LiBeVO4 (I-4)
functional: r2SCAN
computed band gap: 4.02 eV

NaY₂InS₄ (P2/m)
functional: HSE06
computed band gap: 1.23 eV

CsLuSe₂ (P6̄m2)
functional: HSE06
computed band gap: 2.38 eV

Sr₂MgH₆ (Fm3̄m)
functional: r²SCANh
computed band gap: 3.06 eV

BaAl2O4 (P6322)
functional: G0W0 with spin-orbit coupling
computed band gap: 6.73 eV
experimental value: BaAl2O4 (P63): optical gap = 6.5 eV (roughly, at 10 K, by ultraviolet excitation spectroscopy, on a powder)

BaCo₂O₄ (P2₁/m)
functional: HSE06
computed band gap: 3.78 eV

potassium copper trichloride (KCuCl₃) (Cmcm)
functional: HSE06
computed band gap: 2.54 eV

KCd2GaTe4 (I-4)
functional: r2SCAN
computed band gap: 0.76 eV

RaOs₂O₆ (Fd3̄m)
functional: HSE06
computed band gap: 1.68 eV

Ca₂La₂N₃I (R3̄m)
functional: DD-r²SCANH with spin-orbit coupling
computed band gap: 1.90 eV

MgAlO(PO₄) (C2/c)
functional: r2SCAN
computed band gap: 6.30 eV

Cs₅GdTe₄ (I4̄)
functional: PBE
computed band gap: 1.41 eV

RbCuSe (Pmma)
functional: HSE06
computed band gap: 2.43 eV

Li3Ir (Fm-3m)
functional: HSE06
computed band gap: 0.00 eV

defect chalcopyrite CdAl₂Te₄ (I4̄)
functional: HSE06
computed band gap: 2.58 eV

Li₃NbS₄ (I4̄2m)
functional: r2SCAN
computed band gap: 2.76 eV

Cu₂MnFeS₄ (I4̄)
functional: r2SCAN
computed band gap: 0.00 eV

Cs₂NaInH₆ (Fm3̄m)
functional: r²SCANh
computed band gap: 2.34 eV

Cu2SiO4 (I41/amd)
functional: r2SCAN
computed band gap: 1.67 eV

ZrTaN3 (Pnma)
functional: HSE06
computed band gap: 2.08 eV

CaLaFe₂O₆ (R3̄)
functional: r²SCAN+U
computed band gap: 0.17 eV

alpha-zirconium phosphite (P3̄)
functional: r2SCAN
computed band gap: 5.08 eV

SrCa₂P₂ (P3̄m1)
functional: HSEsol
computed band gap: 2.24 eV

K₂Li₃In₃O₇ (P31m)
functional: HSE06
computed band gap: 3.48 eV